Simulation summary

| Crystal | Space group | Case | Theory | Remark | Result | measured |
|---|---|---|---|---|---|---|
| MgCN2 | R-3m | - | QSGW | - | theoretical Eg 7.1 eV | - |
| La4Al3PtGe4 | C2 | - | PBEsol | - | volume 23 A^3/atom | - |
| Ga5AlN6 | Cmmm | - | PET-OMat-S (machine-learned potential) | - | softest optical mode frequency at q = 0 (negative if unstable) 150.5 cm^-1 | - |
| AlNbO4 | I-4m2 | - | AM05 | - | theoretical Eg 1.7 eV | - |
| Sc2BAlN4 | P3m1 | - | HSE06 | - | crystal density 3.388 g/cm3; mean distance to the closest neighbouring atom 1.831 Å; cell parameter a 3.205 Å; unit cell dimension c 10.12 Å; mean distance between the boron site and the 4 closest atoms 1.800 Å | - |
| Na2O | Fm-3m | - | LDA | - | volume 13 A^3/atom | volume = 14.25 Å³/atom (diffraction) |
| Rb2SCl4IBr | I4mm | - | PBEsol | - | formation energy -1.0 eV/atom | - |
| Cs2MoF5 | P4/mmm | - | r²SCAN+D3(BJ)-ATM | not the ground state; doubtful | harmonic average of the effective mass of holes over crystal directions 2.852 m_0 | - |
| Lu2AsBi | R-3m | +2.4% biaxial strain in the (0001) plane | HISS | - | near-Fermi-level density of states (DOS, window half-width ≈ 0.2 eV) 0.082 states/eV per atom; E_strained − E_unstrained 11.72 meV atom⁻¹; mean in-plane stress (negative in compression) 3.001 GPa | - |
| HfIrAu2 | P4/mmm | - | PET-OMAD-S (machine-learned potential) | - | volume 17 A^3/atom | - |
| CaZnP | C2/m | +2% uniaxial strain along [010] | HSE12s | without LO-TO splitting | highest optical phonon frequency at Γ 286 cm^-1 | - |
| Al3NPSb | P3m1 | - | PBEsol | without LO-TO splitting | highest optical phonon frequency at Γ 637 cm^-1 | - |
| TaFe4Pd | F-43m | - | r2SCAN | - | volume 13 A^3/atom | - |
| CaCu2As2 | P-3m1 | - | HSE06 | - | near-Fermi-level density of states (DOS, window half-width ≈ 0.2 eV) 0.403 states/eV per atom | - |
| ordered Cs0.5Rb0.5Cu2VS4 | Pm | - | PBEsol | doubtful | average high-frequency dielectric constant 5.993; isotropically averaged refractive index n(λ → ∞) 2.448 | - |
| CsLiTeCl6 | P312 | at 6 GPa | PBEsol | - | volume 25 A^3/atom | - |
| TeO3 | Pnnm | - | optB86b-vdW | - | theoretical Eg^dir 0.835 eV | - |
| Fr2RbBiH6 | Fm-3m | - | HSE12 | - | harmonic average of the effective mass of holes over crystal directions 1.080 m_0; shear modulus (VRH average) 8.28 GPa; Young's modulus E in the Hill approximation 20.92 GPa; elastic stiffness c11 31.57 GPa; elastic stiffness c12 6.24 GPa; elastic stiffness c44 6.20 GPa | - |
| SnS2 | Fd-3m | - | PET-OMAD-S+D3(BJ) (machine-learned potential) | - | lattice thermal conductivity at room temperature, averaged over x, y and z 7.686 W m⁻¹ K⁻¹; Tr(κL)/3 at room temperature with zero isotopic mass variance 7.891 W m⁻¹ K⁻¹ | SnS2 (P-3m1): thermal conductivity = 3.45 W/(m K) (nanostructure, 16 nm, in the basal plane, 295 K, microfabricated thermoelectric measurement platform) |
| Y4Ir3Pd | P4/mmm | - | r²SCAN+SOC | - | volume 20 A^3/atom | - |
| NaBaSF | P4/nmm | +3.6% uniaxial strain along [001] | RS-DDH | - | theoretical Eg 5.3 eV | - |
| TaCu2Al | P4/mmm | - | PBEsol | - | formation energy -0.1 eV/atom | - |
| LaPdGe | P6_3/mmc | - | r2SCAN | - | room-temperature resistivity 76 μΩ·cm | - |
| ordered In0.6Al0.4P0.4Sb0.6 | R3m | +3% uniaxial strain along [1-100] | PET-OMat-S (machine-learned potential) | - | E_strained − E_unstrained 4.181 meV atom⁻¹; uniaxial stress (+ tensile, − compressive) 1.525 GPa | - |
| LiLuAg | P-62m | - | r2SCAN | - | volume 21 A^3/atom | - |
| TiIrAg2 | P4/mmm | - | SCAN | - | near-Fermi-level density of states (DOS, window half-width ≈ 0.2 eV) 0.648 states/eV per atom; avg. Fermi velocity vF 3.245 10⁵ m/s; spin polarisation of the electronic states near the Fermi level 44.04 %; maximum local spin moment 0.608 μ_B | - |
| TiC | P6/mmm | on the lattice of TiO | PBEsol | - | near-Fermi-level density of states (DOS, window half-width ≈ 0.2 eV) 0.644 states/eV per atom; direction-averaged Drude plasma frequency 5.296 eV; in-plane Drude plasma frequency 4.510 eV; c-axis Drude plasma frequency 6.594 eV; orientation-averaged ρλ product 8.021 10⁻¹⁶ Ω m²; (ρλ)_ab 11.11 10⁻¹⁶ Ω m² | - |
| Mo3TiC4 | Cmmm | - | MACE-MPA-0 (machine-learned potential) | - | shear modulus (VRH average) 160.4 GPa; Young's modulus E in the Hill approximation 415.4 GPa; Poisson's ratio νH in the Hill approximation 0.295; longitudinal sound speed in the polycrystalline material 8.458 km/s; transverse sound velocity vt of the polycrystalline aggregate 4.561 km/s; ΘD (elastic) 696.0 K | - |
| B2NP | P-4m2 | +2.4% biaxial strain in the (110) plane | GFN1-xTB (tight binding) | - | volume 9 A^3/atom | - |
| NaOsO3 | R-3c | - | LDA | - | maximum local spin moment 0.001 μ_B | NaOsO3 (perovskite, Pnma): ordered moment = 1 μB (for Os) |
| SrAl2P2 | R-3m | - | PBEsol | - | formation energy -0.7 eV/atom | - |
| TaW3Mo3Al | R3 | on the lattice of TaNb3Mo3Al | vdW-DF2 | - | theoretical Eg 0.0 eV | - |